Calculated properties

| formula | symmetry | case | theory | volume [Å³ per atom] | measured |
|---|---|---|---|---|---|
| Y6Nb21C26 | Fm-3m, no. 225 | - | DFT (r2SCAN) | 12 | - |
| Td-WTe2 | - | - | r2SCAN+rVV10 | 26 | - |
| Th8N | Fm-3m, no. 225 | non-spin-polarized | DFT (r2SCAN) | 29 | - |
| Cs4KCuO3 | Immm, no. 71 | - | DFT (r2SCAN) | 28 | - |
| TlAg12Ga5B6O24 | C2, no. 5 | - | r2SCANh | 11 | - |
| SnSO4 | Pnma | - | DFT (r2SCAN) | 15 | volume 13.87 Å³/atom (diffraction) |
| Ba6Ge2O | P2_1/c, no. 14 | - | DFT (r2SCAN) | 38 | - |
| TaSe | R-3m, no. 166 | - | r2SCAN+D4 | 21 | - |
| KC3H3O4N2·H2O | Pnnm | - | DFT (r2SCAN) | 10 | volume 10.72 Å³/atom (296 K, diffraction) |
| Zr4IrPt3Au4 | Amm2, no. 38 | - | DFT (LDA) | 17 | - |
| LuHf2Pt3Sn2Bi | Imm2, no. 44 | - | DFT (r2SCAN) | 22 | - |
| La3Ge2Si | Cmcm, no. 63 | - | DFT (r2SCAN) | 27 | - |